compound; symmetry; case; theory; remark; result; lab value
Cu3Zn2; R-3m; +4.5% isotropic strain within the (0001) plane; DFT (PBE); -; strain perpendicular to the (0001) plane -3.969 %; -
gamma-gallium selenide; -; +1.5% isotropic strain within the (0001) plane; PBE+D3(BJ); -; atomic volume 25 Å^3/atom; unstrained GaSe (P63/mmc): volume 24.13 Å³/atom (diffraction)
Mn3Fe3SnGe; P-6m2; -; DFT (PBEsol); -; atomic volume 12 Å^3/atom; -
ZrFe4Al8; I4/mmm; magnetic ordering: ferromagnetic; DFT-LDA; -; magnetization M 0.4 Bohr magnetons per atom; -
ordered SnSe0.25S1.75; -; atomically thin sheet; HSE06@PBE; doubtful; ionization potential 7.0 eV; -
titanium; Im-3m; -; r2SCAN meta-GGA; -; atomic volume 17 Å^3/atom; volume 17.68 Å³/atom (298 K, diffraction)
Cs2Zn3N2Te; P6/mmm; -; PBE+D3; doubtful: it includes the strain energy of another functional's geometry; E_f -0.1 eV atom⁻¹; -
Sb3AsSe3; R3m; ε_[1-100] = -2.4%, uniaxial; PBE+D3; doubtful; hole conductivity effective mass (directional harmonic mean) 0.669 m_0; -
InBN2; P3m1; fixed GaBN2 cell; DFT-LDA; -; hole conductivity effective mass (directional harmonic mean) 0.675 m_0; -
Pb3Hf2TiO9; P4/mmm; under an applied pressure of 8 GPa; MS2; -; atomic volume 13 Å^3/atom; -
alpha-quartz silica; P3_121; +1% isotropic strain within the (11-20) plane; non-SCC DFTB (tight binding); -; atomic volume 13 Å^3/atom; unstrained SiO2 (P3221): volume 12.56 Å³/atom (diffraction)
SnPd2Te4Se2; P3m1; on the lattice of TiPd2Te4Se2; PBE+D3(BJ); -; "average nearest-neighbor distance 2.718 Å; average distance from the Sn site to its 6 nearest neighbors 2.983 Å"; -
Be2YNbSi2; P-3m1; +1% isotropic strain within the (0001) plane; r2SCAN meta-GGA; -; DOS within ~0.2 eV of E_F 0.194 states/eV per atom; -
MnFePtPd; Pmmm; under an applied pressure of 2.5 GPa; DFT (PBEsol); -; magnetization M 0.0 Bohr magnetons per atom; -
clinopyroxene NaTiSi2O6; -; -; SCAN; -; magnetization M 0.1 Bohr magnetons per atom; -
ordered GeS0.5Te0.5; Cm; under biaxial strain of +2% in the (001) plane, other dimensions fixed; DFT (PBE); -; CBM effective mass 0.22 m_0; -
B2 AgMg; Pm-3m; -; DFT (PBE); doubtful; atomic volume 19 Å^3/atom; volume 16.85 Å³/atom (diffraction)
Cs2RbGdCl6; Fm-3m; -; PBE+U; -; maximum local spin moment 6.850 μB; -
GaAlWO6; P-42_1m; -; SevenNet-0+D3(BJ) (machine-learned potential); -; "G_H 95.33 GPa; isotropic Young's modulus in the Voigt–Reuss–Hill (VRH) scheme 247.7 GPa; single-crystal elastic constant C11 274.5 GPa; single-crystal elastic constant C12 173.7 GPa; single-crystal elastic constant C13 145.4 GPa; single-crystal elastic constant C33 381.3 GPa"; -
ordered Sn0.25Ge0.25Si0.5O2; C2; ε_[100] = +0.8%, uniaxial; DFT (PBEsol); -; atomic volume 15 Å^3/atom; -
ordered Sn0.5Ge0.5O2; Cmmm; ε_[010] = -1.2%, uniaxial; GW (G0W0 from PBE); -; theoretical E_g^dir 2.781 eV; -
palladium; -; -; r²SCAN+SOC; -; atomic volume 15 Å^3/atom; volume 14.75 Å³/atom (diffraction)
yttrium fluoride; P-3m1; under an applied pressure of 12 GPa; DFT (PBEsol); -; atomic volume 13 Å^3/atom; YF3 (Pnma) at ambient pressure: volume 11.95 Å³/atom (diffraction)
vacancy-ordered double perovskite cesium hexabromostannate; Fm-3m; -; DFT (PBE); -; bulk modulus B 10 GPa; bulk modulus 11 GPa (powder, synchrotron X-ray diffraction to 20 GPa)
Pb3Ti2O7; I4/mmm; fixed Pb3Zr2O7 cell; DFT (PBE); -; theoretical E_g^dir 1.840 eV; -
ordered Co2Hf0.5Zr0.5Si2; C2/m; -; MACE-MPA-0 (machine-learned potential); -; lowest optical-branch frequency at the BZ center (negative for an imaginary mode) 70.59 cm^-1; -
ordered Ga0.5Sc0.5N; C2/m; -; DFT (PBEsol); -; E_f -1.1 eV atom⁻¹; -
NbWMo2; Pm; -1% isotropic strain within the (001) plane; DFT (PBEsol); -; "a 5.422 Å; unit-cell edge length b 4.436 Å; lattice constant c 5.546 Å; theoretical density 12.36 g/cm^3; average nearest-neighbor distance 2.703 Å; min. Mo–1NN distance 2.699 Å"; -
Sr2CaMoO6; Fm-3m; -; r2SCAN meta-GGA; -; atomic volume 14 Å^3/atom; Sr2CaMoO6 (P21/c): volume 13.79 Å³/atom (diffraction)
ordered SnS0.5Se1.5; P2/m; +3.6% isotropic strain within the (001) plane; HSE06@PBE; -; theoretical E_g^dir 0.727 eV; -
Al2AsBi; P-4m2; -; SevenNet-0+D3(BJ) (machine-learned potential); without LO-TO splitting; maximum zone-center phonon frequency (no LO-TO splitting) 305 cm^-1; -
cubic indium germanate; -; -; HSE06@PBE; -; theoretical E_g^dir 3.131 eV; In2Ge2O7 (C2/m): band gap 4.43 eV